Simulation summary

compound; symmetry; system; measured; theory; remark; result
RuPt2Ni; P4/mmm; -2.4% uniaxial strain along [110]; -; DFT (PBEsol); -; "unit-cell edge length a 3.733 Å; unit-cell edge length c 3.834 Å; mass density 17.10 g/cm3; average nearest-neighbour interatomic distance 2.605 Å; minimum first-shell distance around Pt 2.605 Å; maximum first-shell bond length around platinum 2.675 Å"
TlSe-type InGaTe2; -; -; -; DFT-LDA; -; volume per atom 27.2 Å3/atom
NaW2O4; Fd-3m, No. 227; -; -; DFT (PBE); doubtful: the cells may be in different spin or electronic states, so their differences needn't come from the stated change; electronic DOS in a window of about ±0.4 eV centered on the Fermi energy 0.677 states/eV per atom
PtCrO2; C2/m, No. 12; uniaxial strain ε = +3% along [001]; -; DFT (PBE); -; calculated band-gap energy 0.00 eV
MgSnSb2; R3m, No. 160; -; -; DFT-LDA; -; avg. Fermi velocity vF 3.603 10⁵ m/s
tetragonal BTO; P4mm, No. 99; (110) in-plane biaxial strain of +0.8%; -; rigid-ion Morse (force field); doubtful; "strain energy per atom 1.771 meV per atom; mean in-plane stress (negative in compression) 2.716 GPa"
BiMn2SbO6; R3; no spin; -; DFT (PBEsol); -; volume per atom 10.9 Å3/atom
diindium tritelluride; -; sheet, biaxially strained in plane by +1%; -; PBEsol+D3(BJ); -; electronic DOS in a window of about ±0.2 eV centered on the Fermi energy 0.390 states/eV per atom
FeB-type titanium monoboride; -; (001) in-plane biaxial strain of +1%; unstrained TiB (Pnma): volume = 10.67 Å³/atom (diffraction); PET-OMat-S (machine-learned potential); -; volume per atom 10.9 Å3/atom
Ba2YTaS6; Fm-3m, No. 225; under an applied pressure of 4 GPa; -; DFT (PBEsol); -; "G_VRH 39.24 GPa; Young's modulus (Voigt–Reuss–Hill average) 102.9 GPa; elastic tensor component C11 186.3 GPa; elastic tensor component C12 42.61 GPa; elastic tensor component C44 25.54 GPa"
YFe3; R-3m; +1.5% uniaxial strain along [0001]; unstrained YFe3 (R-3m): saturation moment per atom = 1.33 μB (2 K, SQUID magnetometry); r2SCAN meta-GGA; -; total magnetic moment per atom 1.64 μB/atom
WC-type MoN; P-6m2; +2% uniaxial strain along [1-100]; unstrained MoN (P63mc): volume = 10.01 Å³/atom (diffraction); DFT (PBEsol); -; volume per atom 10.0 Å3/atom
Co2HfSi2; I4/mmm, No. 139; -; -; DFT (PBE); -; volume per atom 13.4 Å3/atom
In2AsSb; R-3m, No. 166; -; -; DFT (PBE); -; "unit-cell edge length a 4.124 Å; unit-cell edge length c 21.51 Å; mass density 6.704 g/cm3; average nearest-neighbour interatomic distance 2.927 Å; minimum first-shell distance around In 2.871 Å; maximum first-shell bond length around indium 3.098 Å"
NbCrGe; P-62m, No. 189; under uniaxial strain of +4.5% in the [0001] direction, other dimensions fixed; -; TPSS; -; electronic DOS in a window of about ±0.2 eV centered on the Fermi energy 0.640 states/eV per atom
LiCuPbN2; P-4m2, No. 115; -; -; revPBE; doubtful; electronic DOS in a window of about ±0.2 eV centered on the Fermi energy 0.154 states/eV per atom
KLi2AsO4; I-42m, No. 121; -; -; PBE+D3(BJ); doubtful: it includes the strain energy of another functional's geometry; ΔHf -1.86 eV per atom
Ba2ZrPbO6; P4/mmm, No. 123; -; -; DFT (PBEsol); -; calculated band-gap energy 0.63 eV
CsNaF2; P4/mmm, No. 123; -; -; PET-MAD-S 1.6 (machine-learned potential); -; elastic tensor component C44 8.49 GPa
LiHgB2C2; P-3m1, No. 164; under an applied pressure of 4 GPa; -; PBE+D3(BJ); -; volumetric change -4.226 %
B2 CoFe; Pm-3m, No. 221; under an applied pressure of 10 GPa; CoFe (Pm-3m) at ambient pressure: volume = 11.66 Å³/atom (diffraction); SevenNet-l3i5 (machine-learned potential); -; volume per atom 10.1 Å3/atom
VNbO4; Cmmm, No. 65; uniaxial strain ε = -4.5% along [100]; -; MACE-MPA-0 (machine-learned potential); -; "strain energy per atom 26.79 meV per atom; uniaxial stress (tension positive) -16.87 GPa"
PdNiAg2; Pmmm, No. 47; (100)-layered antiferromagnetic order; -; DFT (PBE); -; "mass density 10.25 g/cm3; average nearest-neighbour interatomic distance 2.737 Å"
KCuTeN2; P-4m2; -; -; DFT (PBEsol); doubtful; electronic DOS in a window of about ±0.2 eV centered on the Fermi energy 0.423 states/eV per atom
LuAl3N4; P3m1; -; -; DFT (PBEsol); -; static dielectric constant ε0 10.1
BaHgO2; R-3m, No. 166; -; -; r2SCAN+rVV10; -; ΔHf -1.79 eV per atom
TiNbN2; I4_1/amd, No. 141; -; -; r2SCAN meta-GGA; -; volume per atom 10.2 Å3/atom
LaSbIn2O6; P-3m1, No. 164; -; -; MACE-MPA-0+D3(BJ) (machine-learned potential); -; "elastic tensor component C44 56.29 GPa; Hill-averaged Poisson ratio 0.330; longitudinal sound speed in the polycrystalline material 5.385 km s⁻¹; polycrystalline shear wave velocity 2.716 km s⁻¹; θD from elastic constants 365.8 K"
BiAlO3; P6_3/mmc, No. 194; lattice fixed to that of YAlO3; -; DFT (PBE); -; "average nearest-neighbour interatomic distance 1.911 Å; mean distance between the bismuth site and the 6 closest atoms 2.294 Å"
MnP-type platinum silicide; -; uniaxial strain ε = +2% along [010]; unstrained PtSi (Pnma): volume = 14.95 Å³/atom (diffraction); MACE-MPA-0 (machine-learned potential); -; volume per atom 15.3 Å3/atom
Hf2S3O; P21; -0.8% biaxial strain in the (100) plane; -; DFT (PBE); -; "unit-cell edge length a 5.896 Å; unit-cell edge length b 5.935 Å; unit-cell edge length c 6.548 Å; mass density 6.832 g/cm3; average nearest-neighbour interatomic distance 2.296 Å; minimum first-shell distance around O 2.102 Å"
TaNb4VN6; P4/mmm, No. 123; under an applied pressure of 2.5 GPa; -; WC; -; "electronic DOS in a window of about ±0.4 eV centered on the Fermi energy 0.506 states/eV per atom; spin polarization ratio near the Fermi energy 7.96 %; maximum local spin moment 1.005 μ_B"